crystal & space group & system & experiment & theory & remark & result \\
\hline
LiInPCl & No. 10 & at 3 GPa & - & r²SCAN+D3(BJ) & - & mean atomic volume 19.0 A^3/atom \\
NbW2Mo & No. 35 & -1% (010) biaxial strain & - & PET-MAD-S 1.6 (machine-learned potential) & - & strain-induced change in total energy 3.548 meV per atom; average in-plane normal stress (+ tensile, − compressive) -3.497 GPa \\
wurtzite CuI & No. 186 & - & CuI (F-43m): band gap 3.0 eV & GW (G₀W₀@LDA) & - & calculated band gap E_g 1.95 eV \\
ordered InSe0.5S0.5 & - & 2D sheet & - & PBEsol & doubtful & EA 4.54 eV \\
ordered ScGa0.5Al0.5O3 & No. 146 & +3% biaxial strain parallel to (0001), zero out-of-plane strain & - & MACE-MPA-0 (machine-learned potential) & - & strain-induced change in total energy 26.22 meV per atom; average in-plane normal stress (+ tensile, − compressive) 12.42 GPa \\
CoNiGeSi & No. 25 & - & - & r2SCAN & - & first-shell Co bond distance (max.) 2.964 Å \\
HfTaSe4 & - & 2D sheet, +1% in-plane biaxial strain & - & WC & - & calculated band gap E_g 0.00 eV \\
hcp Ni & - & -1.6% (11-20) biaxial strain & - & PBEsol & - & frequency of the lowest Γ-point optical mode (negative values denote imaginary frequencies) 146.6 cm-1 \\
WReS4 & P-6m2 & at 1 GPa & - & rev-vdW-DF2 & - & magnetic moment 0.04 μ_B/atom \\
half-Heusler TaFeSb & No. 216 & +1% biaxial strain parallel to (001), zero out-of-plane strain & - & PBEsol & - & average nearest-neighbor distance 2.567 Å; shortest center-to-vertex distance in the Ta coordination polyhedron 2.567 Å; first-shell Ta bond distance (max.) 2.567 Å \\
SnCd3Hf4O12 & No. 204 & - & - & PBEsol & - & mean atomic volume 12.7 A^3/atom \\
FeCo4 & No. 12 & - & - & PBEsol & - & near-Fermi-level density of states (DOS, window half-width ≈ 0.2 eV) 1.004 states/eV per atom; DOS spin polarization near E_F -65.37 %; largest on-site spin moment 2.481 μB \\
ZnSiN2 & No. 160 & - & - & PBE & without LO-TO splitting & top zone-centre optical mode 985 cm-1 \\
CaPd2As2 & No. 139 & +2% (001) biaxial strain & - & PBE & - & mean atomic volume 20.0 A^3/atom \\
Ba2CaAs2 & No. 36 & +3.6% (001) biaxial strain & - & PBEsol & - & a-axis length 4.880 Å; unit-cell edge length b 18.46 Å; lattice parameter c 7.910 Å; crystal density 4.330 g/cm3; average nearest-neighbor distance 3.057 Å; shortest center-to-vertex distance in the Ca coordination polyhedron 2.912 Å \\
Cs2SiP2 & No. 72 & uniaxial [010] strain of -0.5% & unstrained Cs2SiP2 (Ibam): volume 32.66 Å³/atom (diffraction) & PBEsol & - & mean atomic volume 31.8 A^3/atom \\
CsCl-type MgSc & - & at the lattice parameters of MgLu & - & vdW-DF-cx & without LO-TO splitting & top zone-centre optical mode 238 cm-1 \\
ordered ZnSe0.5Te0.5 & No. 156 & - & - & PBE & - & mean atomic volume 26.6 A^3/atom \\
RbI & No. 194 & under a pressure of 1 GPa, initially wurtzite-type & RbI (Fm-3m) at ambient pressure: volume 49.47 Å³/atom (diffraction) & PBE & - & mean atomic volume 58.4 A^3/atom \\
Sn5STe4 & I4/mmm & - & - & AM05 & - & elastic stiffness c44 16.00 GPa; Poisson's ratio (Hill) 0.257; polycrystalline longitudinal sound velocity 3.753 km s⁻¹; speed of sound (shear waves, polycrystal) 2.145 km s⁻¹; elastic-constant Debye temperature T_D 227.6 K \\
Zr2Co21C6 & No. 225 & - & - & PBE & - & a-axis length 10.45 Å \\
CdSn2GeO4 & No. 8 & at 2 GPa & - & rev-vdW-DF2 & - & electron effective mass m* 0.88 m_e \\
BaAl2HfO6 & No. 155 & - & - & PBE & doubtful: it includes the strain energy of another functional's geometry & E_form -2.93 eV/atom \\
ordered In0.5Al0.5VO4 & No. 164 & - & - & r2SCAN & - & magnetic moment 0.00 μ_B/atom \\
NaMgGaO3 & No. 15 & - & - & PBE & - & calculated band gap E_g 1.97 eV \\
BaSnO3 & No. 74 & - & BaSnO3 (cubic perovskite, Pm-3m): smallest direct gap 3.1 eV (single crystal, optical transmission) & rSCAN & - & calculated direct band gap 1.611 eV \\
LiInTe2 & No. 74 & - & - & MACE-MPA-0 (machine-learned potential) & - & mean atomic volume 28.0 A^3/atom \\
InAl2P2As & No. 156 & shear strain of +1.12% between the [1-100] and [11-20] directions & - & LDA & - & calculated direct band gap 1.040 eV \\
InB2Sb3 & No. 156 & - & - & r2SCAN & - & E_form 0.37 eV/atom \\
HfSeTe & - & 2D sheet, +1.2% in-plane biaxial strain & - & r2SCAN & - & ionization potential (IP) 5.19 eV \\
Bi4AsO4Br & No. 12 & uniaxial [100] strain of -2% & - & SevenNet-0 (machine-learned potential) & - & mean atomic volume 19.5 A^3/atom \\
ordered Sn0.125Si0.375Ge0.5 & No. 38 & - & - & revPBE & - & calculated band gap E_g 0.00 eV \\